Within SevenNet-0 (machine-learned potential), ordered PbZr0.5Ti0.5O3 (#38) is found to have a volume of 14 Å³ per atom.
As measured, BaIrO3 (Pm-3m) has a volume of 13.79 Å³/atom (diffraction). BaIrO3 (Pm-3m) was studied in GGA-PBE, where its volume equals 14 Å³ per atom.
ordered In0.5Ga0.5S (#187) was studied in optB88-vdW, where its volume equals 25 Å³ per atom.
Within LDA, Hf3SiSe8 (C2/m) is found to have a volume of 23 Å³ per atom.
In the lab, Sb2Se2Te (R3m) shows a volume of 28.79 Å³/atom (diffraction). Within PBE+D3(BJ), Sb2Se2Te (#160) is found to have a volume of 28 Å³ per atom.
C14 HfAl2 (P63/mmc) was studied in GGA-PBEsol, where its volume equals 17 Å³ per atom.
Within MACE-MPA-0 (machine-learned potential), MoNbSi6W (#42) is found to have a volume of 14 Å³ per atom.
Within PET-OMat-S (machine-learned potential), In4Ga2P3As3 (Cm) is found to have a volume of 26 Å³ per atom.
In experiments on FeS4Sb2 (Pnma) at ambient pressure, the volume is 21.65 Å³/atom (diffraction). Within GGA-PBEsol, berthierite (FeS4Sb2) (#62) (at 2 GPa) is found to have a volume of 18 Å³ per atom.
ordered BiIn0.5Ga0.5O3 (#187) was studied in MACE-MPA-0 (machine-learned potential), where its volume equals 15 Å³ per atom.
C2TaW (#123) (+2.4% (100) biaxial strain) was studied in CHGNet 0.3.0 (machine-learned potential), where its volume equals 11 Å³ per atom.
ordered Sn0.75Si0.25O2 (#71) was studied in rigid-ion Morse (force field), where its volume equals 11 Å³ per atom.
Within PET-OMat-S (machine-learned potential), ordered Cd0.5Hg0.5Se (#31) is found to have a volume of 30 Å³ per atom.
In4PAs3 (R3m) was studied in GFN1-xTB (tight binding), where its volume equals 28 Å³ per atom.
Within MACE-MPA-0 (machine-learned potential), FeIrNi2 (#25) (under uniaxial strain of +1% in the [010] direction) is found to have a volume of 12 Å³ per atom.
In experiments on C2CaK2O6 (R-3m), the volume is 13.83 Å³/atom (diffraction). Within LDA, C2CaK2O6 (#166) is found to have a volume of 13 Å³ per atom.
ordered MoS0.5Se1.5 (#44) (+2% (010) biaxial strain) was studied in PET-OMAD-S+D3(BJ) (machine-learned potential), where its volume equals 19 Å³ per atom.
Fe2Ni3Pt3 (#99) (-0.75% (001) biaxial strain) was studied in EAM (force field), where its volume equals 12 Å³ per atom.
Within PET-OMAD-S (machine-learned potential), Au2N3PRb2Zr2 (#42) is found to have a volume of 25 Å³ per atom.
Ca5O6Zn (#187) (-1.5% (0001) biaxial strain) was studied in PET-OMat-S (machine-learned potential), where its volume equals 16 Å³ per atom.
Sb2SSeTe (R3m) was studied in PET-MAD-S 1.6+D3(BJ) (machine-learned potential), where its volume equals 28 Å³ per atom.
In experiments on unstrained Cs3Sb2Br9 (P-3m1), the volume is 37.80 Å³/atom (diffraction). trigonal Cs3Sb2Br9 (P-3m1) (+2% uniaxial strain along [1-100]) was studied in MACE-MPA-0+D3(BJ) (machine-learned potential), where its volume equals 38 Å³ per atom.
In the lab, NbRu (Pm-3m) shows a volume of 16.14 Å³/atom (diffraction). Within r2SCAN+SOC, B2 NbRu is found to have a volume of 16 Å³ per atom.
Within WC, LaLi2 (#227) is found to have a volume of 25 Å³ per atom.
Within PET-OMat-S (machine-learned potential), Fe2O6PbSn (#123) is found to have a volume of 12 Å³ per atom.
Within MACE-MPA-0+D3(BJ) (machine-learned potential), In4Ga2P3Sb3 (Cm) (+1.6% biaxial strain in the (001) plane) is found to have a volume of 28 Å³ per atom.
La2YAlO6 (R-3) was studied in LDA, where its volume equals 13 Å³ per atom.
Within PET-OMat-S (machine-learned potential), NbSi4Ti2Zr (#65) is found to have a volume of 16 Å³ per atom.
Within MACE-MPA-0 (machine-learned potential), Cl6K3Sc (#225) is found to have a volume of 33 Å³ per atom.
In the lab, O5TaV (Pnma) shows a volume of 16.19 Å³/atom (diffraction). Within GGA-PBE, O5TaV (#31) is found to have a volume of 13 Å³ per atom.
Within Stillinger-Weber (force field), SeTe2Zn3 (#156) is found to have a volume of 26 Å³ per atom.
BrIn2P (#187) was studied in rev-vdW-DF2, where its volume equals 35 Å³ per atom.